Simulation summary

compound  symmetry  case  measured  functional  volume [Å³ per atom]
ZnCd2STe2  Imm2  under biaxial strain of +1% in the (001) plane  -  PBE+D3  29.6
GaInY2Se6  P-6m2  P = 4 GPa  -  LDA  24.9
Ta2KAgS6  Cmmm  -  -  PET-MAD-S 1.6 (machine-learned potential)  21.2
ordered Ta0.5Nb0.5N  P3m1  P = 5 GPa  -  PBEsol  12.6
hafnium disulfide (HfS2)  P21/c  -  -  PET-MAD-S 1.6 (machine-learned potential)  20.3
NbTaRb2O6  P4/mmm  -  -  r2SCAN  13.3
rubidium (Rb)  Im-3m  -  volume = 88.70 Å³/atom (90 K, diffraction)  PET-OMat-S (machine-learned potential)  90.4
ordered CdS0.5Se0.5  P-4m2  -  -  PET-MAD-S 1.6+D3(BJ) (machine-learned potential)  26.6